{"formula": "ordered Ga₁.₅Al₀.₅O₃", "sg": "Cm", "case": "under uniaxial strain of -0.75% in the [001] direction", "xc": "DFT (PBEsol)", "conduction-band effective mass [mₑ]": 0.25}
{"formula": "Ag1 Br4 Sc1", "sg": "P2/m", "case": "under uniaxial strain of -2.4% in the [001] direction", "xc": "PBE0", "theoretical min. direct gap [eV]": 3.356}
{"formula": "Ge1 Sb2 Te4", "case": "isolated sheet, -1% in-plane uniaxial strain perpendicular to the shortest lattice vector", "xc": "PET-OMAD-S (machine-learned potential)", "strain energy [meV per atom]": 0.332, "σ_2D (uniaxial, tensile positive) [N/m]": -0.496}
{"formula": "Mo1 S4 Ta1", "sg": "P3̄m1", "xc": "optB88-vdW", "theoretical energy band gap [eV]": 0.00}
{"formula": "Cu1 O1", "sg": "P6₃/mmc", "case": "at a pressure of 1.5 GPa", "xc": "PBE+D3(BJ)", "volume change [%]": -3.554}
{"formula": "Al2 Ba1 O6 Ti1", "sg": "P4/mmm", "case": "keeping the BaAl₂HfO₆ lattice", "xc": "DFT (PBE)", "mean nearest-neighbour (NN) spacing [Å]": 2.012, "average distance from the Ti site to its 12 nearest neighbors [Å]": 2.532}
{"formula": "Ag1 Al2 Cu1", "sg": "Cm", "case": "ε = +1.6% along [001], all other strain components zero", "xc": "DFT (PBE)", "mean nearest-neighbour (NN) spacing [Å]": 2.664, "min. Ag–1NN distance [Å]": 2.667, "longest Ag–X distance (X = first-shell neighbor) [Å]": 3.019}
{"formula": "Mo1 N3 Ta1 W1", "sg": "R3", "xc": "PET-MAD-S 1.6 (machine-learned potential)", "V/N [Å³ per atom]": 10.3}
{"formula": "Ge5Si6", "sg": "C2/c", "case": "at 6 GPa", "xc": "TPSS", "V/N [Å³ per atom]": 16.8}
{"formula": "Ba3 Pb2", "sg": "P4₃2₁2", "xc": "SevenNet-l3i5 (machine-learned potential)", "ΔH_f [eV per atom]": -0.57}
{"formula": "Mn1 O3 Zn1", "sg": "I4/mcm", "xc": "SCAN", "total magnetic moment per atom [Bohr magnetons per atom]": 0.00}
{"formula": "Ge3 Si2 Sn1", "sg": "C222", "case": "under biaxial strain of +1% in the (001) plane", "xc": "DFT (PBEsol)", "remark": "doubtful: the gap is so narrow that the bands may be inverted", "hole effective mass (harmonic mean over directions) [mₑ]": 0.069}
{"formula": "Zn10SSe8Te", "sg": "Cm", "case": "-1% biaxial strain in the (001) plane", "xc": "DFT (PBEsol)", "strain energy [meV per atom]": 1.888, "⟨σ_∥⟩ (tension positive) [GPa]": -1.220}
{"formula": "Mo3 S8 Ta1", "sg": "P6̄m2", "xc": "GFN1-xTB (tight binding)", "remark": "doubtful: it relaxed to a cell whose proportions differ from the given one's by over 8%", "V/N [Å³ per atom]": 17.6}
{"formula": "MgCu2SiSe4", "sg": "Pmn21", "xc": "r2SCAN meta-GGA", "longest Mg–X distance (X = first-shell neighbor) [Å]": 2.602}
{"formula": "SnSi5C6", "sg": "Cm", "xc": "GFN1-xTB (tight binding)", "V/N [Å³ per atom]": 11.5}
{"formula": "Al2 As3 Ga1", "sg": "P3m1", "xc": "WC", "theoretical min. direct gap [eV]": 1.013}
{"formula": "O6 Si2 Sn1", "sg": "C2", "xc": "DFT-LDA", "V/N [Å³ per atom]": 12.6}
{"formula": "ordered W₀.₅Mo₀.₅S₂", "case": "isolated sheet", "xc": "MS2", "EA [eV]": 4.28}
{"formula": "ordered Si₁.₅Sn₀.₅C", "sg": "P3m1", "case": "under biaxial strain of +1.2% in the (0001) plane", "xc": "DFT (PBE)", "V/N [Å³ per atom]": 16.4}
{"formula": "TaW2Mo2C5", "sg": "P3m1", "xc": "DFT (PBEsol)", "mean density of states in a window of roughly ±0.2 eV centred on E_F [states/eV per atom]": 0.290}
{"formula": "Mo2S3Te", "sg": "Imm2", "xc": "PBE+D3(BJ)", "conduction-band effective mass [mₑ]": 0.64}
{"formula": "wurtzite InP", "case": "under biaxial strain of -3% in the (112̄0) plane", "experimental value": "InP (P63mc): hole mass = 0.25 m_e (nanostructure, in the basal plane, magneto-photoluminescence up to 29 T)", "xc": "mBJ", "hole effective mass (harmonic mean over directions) [mₑ]": 0.327}
{"formula": "MnCoC2O6", "sg": "R-3", "xc": "PET-OMat-S (machine-learned potential)", "remark": "not the ground state", "bulk modulus [GPa]": 105}